First-principles data

Calculations on Ga5ScN6 [#156] with PET-OMAD-S+D3(BJ) (machine-learned potential) yield a GH of 76.84 GPa, a VRH Young's modulus of 201.6 GPa, a single-crystal elastic constant C11 of 303.1 GPa, a single-crystal elastic constant C12 of 124.7 GPa, a single-crystal elastic constant C13 of 104.2 GPa and a single-crystal elastic constant C33 of 332.9 GPa.
With SevenNet-l3i5 (machine-learned potential), we obtain for Pt3Ni5Ge3Si5 [Pm] a GH of 43.30 GPa and a VRH Young's modulus of 119.1 GPa.
Experimentally, InSb (F-43m) has a shear modulus of 23 GPa (isotropic average). Experimentally, InSb (zincblende, F-43m) has a Young's modulus of 61.9 GPa (isotropic polycrystal average). Calculations on wurtzite indium monoantimonide with DFT (PBEsol) (remark: doubtful) yield a GH of 19.32 GPa, a VRH Young's modulus of 50.38 GPa, a single-crystal elastic constant C11 of 70.09 GPa, a single-crystal elastic constant C12 of 34.28 GPa, a single-crystal elastic constant C13 of 22.71 GPa and a single-crystal elastic constant C33 of 85.50 GPa.
Experimentally, ZnS (F-43m) has a shear modulus of 30.9 GPa (isotropic average of measured elastic constants) and a Young's modulus of 87.6 GPa. With DFT (PBEsol), we obtain for 4H-zinc(II) sulfide (P63mc (form 1) before relaxation) a GH of 33.64 GPa, a VRH Young's modulus of 90.67 GPa, a single-crystal elastic constant C11 of 142.8 GPa, a single-crystal elastic constant C12 of 82.66 GPa and a single-crystal elastic constant C13 of 67.68 GPa.
With MACE-MPA-0 (machine-learned potential), we obtain for ZrGe2WO8 [Cmm2] a GH of 94.17 GPa and a VRH Young's modulus of 240.5 GPa.
Calculations on Sc2PbZrO6 [#31] with MACE-MPA-0 (machine-learned potential) yield a GH of 63.63 GPa, a VRH Young's modulus of 166.7 GPa, a Poisson's ratio (Voigt–Reuss–Hill average) of 0.310, a polycrystalline P-wave velocity of 6.087 km/s, a transverse sound velocity vt of the polycrystalline aggregate of 3.197 km/s and a θD^el of 453.7 K.
Calculations on MgZnAl4S8 [F-43m] with MACE-MPA-0 (machine-learned potential) yield a GH of 40.43 GPa, a VRH Young's modulus of 105.6 GPa, a single-crystal elastic constant C11 of 122.4 GPa, a single-crystal elastic constant C12 of 74.57 GPa, a single-crystal elastic constant C44 of 57.44 GPa and a Poisson's ratio (Voigt–Reuss–Hill average) of 0.306.
With MACE-MPA-0 (machine-learned potential), we obtain for InGa4AlP6 [R3] a GH of 40.36 GPa, a VRH Young's modulus of 103.8 GPa, a single-crystal elastic constant C11 of 133.4 GPa, a single-crystal elastic constant C12 of 57.92 GPa, a single-crystal elastic constant C13 of 44.42 GPa and a single-crystal elastic constant C33 of 166.6 GPa.
With PBE+D3(BJ), we obtain for NaAsSe2 [#166] a GH of 29.89 GPa, a VRH Young's modulus of 74.01 GPa, a single-crystal elastic constant C11 of 99.52 GPa, a single-crystal elastic constant C12 of 23.22 GPa and a single-crystal elastic constant C13 of 28.34 GPa.
Calculations on HfSSe [#11] with PBE+D3(BJ) yield a GH of 26.71 GPa, a VRH Young's modulus of 64.48 GPa and a Poisson's ratio (Voigt–Reuss–Hill average) of 0.207.
With PET-OMat-S (machine-learned potential), we obtain for KCrP2O7 [#5] a GH of 19.99 GPa, a VRH Young's modulus of 51.43 GPa, a Poisson's ratio (Voigt–Reuss–Hill average) of 0.286, a polycrystalline P-wave velocity of 5.159 km/s, a transverse sound velocity vt of the polycrystalline aggregate of 2.822 km/s and a θD^el of 372.3 K.
With SevenNet-0 (machine-learned potential), we obtain for CuInSSe [#9] a GH of 16.72 GPa and a VRH Young's modulus of 45.34 GPa.
With SevenNet-0 (machine-learned potential), we obtain for Sr2ZrRuO6 [#123] a GH of 67.03 GPa, a VRH Young's modulus of 175.6 GPa, a single-crystal elastic constant C11 of 246.9 GPa, a single-crystal elastic constant C12 of 133.4 GPa, a single-crystal elastic constant C13 of 92.47 GPa and a single-crystal elastic constant C33 of 257.2 GPa.
Calculations on RuMnCoSi [F-43m] with MACE-MPA-0 (machine-learned potential) yield a GH of 103.5 GPa, a VRH Young's modulus of 266.7 GPa, a single-crystal elastic constant C11 of 312.0 GPa, a single-crystal elastic constant C12 of 159.8 GPa, a single-crystal elastic constant C44 of 127.2 GPa and a Poisson's ratio (Voigt–Reuss–Hill average) of 0.289.
Calculations on HfPtS2Se2 [#10] with MACE-MPA-0+D3(BJ) (machine-learned potential) yield a GH of 18.68 GPa, a VRH Young's modulus of 49.06 GPa and a Poisson's ratio (Voigt–Reuss–Hill average) of 0.314.
As measured, GaSb (F-43m) has a shear modulus of 35.4 GPa (zincblende, isotropic polycrystal average), a Young's modulus of 88 GPa (zincblende, isotropic polycrystal average), a C11 of 88.5 GPa (single crystal, 298 K, adiabatic), a C12 of 40.4 GPa (single crystal, 298 K, adiabatic) and a C44 of 43.22 GPa (single crystal, 300 K). Calculations on gallium(III) antimonide with DFT (r2SCAN) yield a GH of 31.86 GPa, a VRH Young's modulus of 79.48 GPa, a single-crystal elastic constant C11 of 83.68 GPa, a single-crystal elastic constant C12 of 36.75 GPa and a single-crystal elastic constant C44 of 39.11 GPa.
Calculations on Ag4PdNiSn2 [#115] with PET-OMat-S (machine-learned potential) (remark: doubtful: it relaxed to a cell whose proportions differ from the given one's by over 8%) yield a GH of 15.83 GPa, a VRH Young's modulus of 44.84 GPa, a single-crystal elastic constant C11 of 127.6 GPa, a single-crystal elastic constant C12 of 55.66 GPa, a single-crystal elastic constant C13 of 87.30 GPa and a single-crystal elastic constant C33 of 89.02 GPa.
Calculations on Cu2InAlO4 [#164] with MACE-MPA-0 (machine-learned potential) yield a GH of 42.75 GPa, a VRH Young's modulus of 115.6 GPa, a single-crystal elastic constant C11 of 172.8 GPa, a single-crystal elastic constant C12 of 81.47 GPa, a single-crystal elastic constant C13 of 87.86 GPa and a single-crystal elastic constant C33 of 378.2 GPa.
With PET-MAD-S 1.6 (machine-learned potential), we obtain for zinc blende SiGe a GH of 47.42 GPa, a VRH Young's modulus of 118.3 GPa and a structural energy difference relative to the P-3m1 form of -13.22 meV/atom.
Calculations on Fe3Co3Pd2Ni4 [#8] with EAM (force field) yield a GH of 51.23 GPa, a VRH Young's modulus of 138.3 GPa, a Poisson's ratio (Voigt–Reuss–Hill average) of 0.350, a polycrystalline P-wave velocity of 4.903 km/s, a transverse sound velocity vt of the polycrystalline aggregate of 2.357 km/s and a θD^el of 345.7 K.
With PET-MAD-S 1.6 (machine-learned potential), we obtain for LaYOsMg [#216] a GH of 20.25 GPa, a VRH Young's modulus of 54.73 GPa, a single-crystal elastic constant C11 of 96.65 GPa, a single-crystal elastic constant C12 of 43.63 GPa, a single-crystal elastic constant C44 of 16.90 GPa and a Poisson's ratio (Voigt–Reuss–Hill average) of 0.351.
With SevenNet-0 (machine-learned potential), we obtain for Bi2RuCoO6 [#123] a GH of 16.73 GPa, a VRH Young's modulus of 48.63 GPa, a single-crystal elastic constant C11 of 204.9 GPa, a single-crystal elastic constant C12 of 124.4 GPa, a single-crystal elastic constant C13 of 169.8 GPa and a single-crystal elastic constant C33 of 313.9 GPa.
With PET-OMAD-S (machine-learned potential), we obtain for TaNbN2 [#44] a GH of 193.9 GPa, a VRH Young's modulus of 479.9 GPa, a Poisson's ratio (Voigt–Reuss–Hill average) of 0.237, a polycrystalline P-wave velocity of 6.923 km/s, a transverse sound velocity vt of the polycrystalline aggregate of 4.064 km/s and a θD^el of 609.2 K.
With SevenNet-0 (machine-learned potential), we obtain for Hf3NbO8 [#38] a GH of 44.90 GPa, a VRH Young's modulus of 123.5 GPa, a Poisson's ratio (Voigt–Reuss–Hill average) of 0.375, a polycrystalline P-wave velocity of 4.901 km/s, a transverse sound velocity vt of the polycrystalline aggregate of 2.194 km/s and a θD^el of 329.1 K.